Computed values

Rb$_{2}$MnF$_{4}$ (Fmmm)
functional: WC
largest spin moment on one atom: 4.383 μB

cubic Mo$_{4}$GaS$_{8}$, (0 0 1) surface, slab thickness = 4.8 Å
functional: r²SCAN+D3(BJ)-ATM
largest spin moment on one atom: 0.171 μB

In$_{3}$Ga$_{3}$As$_{5}$Sb (P3m1), neutral Ga vacancy (V$_{Ga}$) (site 1 of 3), 36-site supercell
functional: LDA
largest spin moment on one atom: 0.270 μB

BaSrTi$_{2}$O$_{6}$ (Amm2), N at the O position (N$_{O}$) (site 4 of 4), dopant: N, 8.33%
functional: PBEsol
remark: doubtful
largest spin moment on one atom: 0.458 μB

rutile NiF$_{2}$
functional: PBEsol
largest spin moment on one atom: 1.584 μB
observed: ordered moment 2 μB (rutile, for Ni)

MgFeF$_{4}$ (Cmmm)
functional: PBEsol
largest spin moment on one atom: 3.575 μB

Pr2O3 (P-3m1)
functional: r2SCAN
largest spin moment on one atom: 1.849 μB

Ca$_{2}$Pt$_{3}$O$_{8}$ (R-3m), neutral Ca vacancy (V$_{Ca}$), 26-site supercell
functional: PBE
largest spin moment on one atom: 0.000 μB

Cr$_{2}$ICl$_{5}$, sheet
functional: r2SCAN
largest spin moment on one atom: 2.819 μB

Y$_{2}$ScAlO$_{6}$ (P-6m2), neutral interstitial H atom (H$_{i}$), 30-site supercell
functional: PBEsol
remark: doubtful
largest spin moment on one atom: 0.244 μB

vacancy-ordered double perovskite Cs2MoCl6 (Fm-3m)
functional: r2SCAN
largest spin moment on one atom: 1.421 μB

CuCrS$_{2}$ (R3m), (11-20) surface, slab thickness = 5.2 Å
functional: vdW-DF2
largest spin moment on one atom: 3.242 μB

InAlN$_{2}$ (P3m1), neutral In vacancy (V$_{In}$) (site 3 of 3), 36-site supercell
functional: PBE
remark: doubtful
largest spin moment on one atom: 0.495 μB

hexagonal perovskite RbNiCl$_{3}$
functional: vdW-DF-cx
remark: not the ground state
largest spin moment on one atom: 1.423 μB
observed: ordered moment 1.3 μB (for Ni, at a low temperature, by neutron scattering)

Sn2GeSiO8 (P2/m), neutral Sn vacancy, 48-atom cell
functional: r2SCAN
largest spin moment on one atom: 0.625 μB

CdCu3O4 (P3m1)
functional: HSE06
largest spin moment on one atom: 0.787 μB

BiVP2Br2 (Pm)
functional: LDA
largest spin moment on one atom: 0.000 μB

NiV$_{2}$O$_{6}$ (C2/m)
functional: rev-vdW-DF2
largest spin moment on one atom: 1.487 μB

alpha-TiCl$_{3}$, sheet, layer count 1
functional: r²SCAN+D3(BJ)
largest spin moment on one atom: 0.880 μB

spinel MgCr$_{2}$S$_{4}$
functional: r2SCAN
largest spin moment on one atom: 3.066 μB

HfNbVTiO8 (Pmmm)
functional: PBEsol
remark: doubtful
largest spin moment on one atom: 1.448 μB

VCrO$_{2}$Cl$_{2}$ (Pmm2), sheet, 2-layer
functional: LDA+U
largest spin moment on one atom: 2.944 μB

ilmenite NiTiO$_{3}$ (R-3), (0001) surface, slab thickness = 13.6 Å
functional: PBEsol
remark: not the ground state
largest spin moment on one atom: 1.442 μB

CoF$_{3}$ (R-3c), (10-10) surface, slab thickness = 4.4 Å
functional: PBE
remark: not the ground state
largest spin moment on one atom: 2.931 μB